{"formula": "tetragonal Al4As3PO16", "sg": "I-4", "xc": "MACE-MPA-0+D3(BJ) (machine-learned potential)", "volume [Å³/atom]": 16}
{"formula": "Ag", "sg": "Fm-3m", "xc": "EAM (force field)", "volume [Å³/atom]": 17, "experimental value": "volume = 17.06 Å³/atom (diffraction)"}
{"formula": "monoclinic Ga3As2Sb(010)", "sg": "Cc", "case": "t_film = 7.1 Å", "xc": "BLYP", "remark": "doubtful: it includes the strain energy of another functional's geometry", "surface energy [J/m2]": 0.3}
{"formula": "tetragonal YScInN3(110)", "sg": "I4mm", "case": "t_film = 9.4 Å", "xc": "PBEsol", "surface energy [J/m2]": 1.0}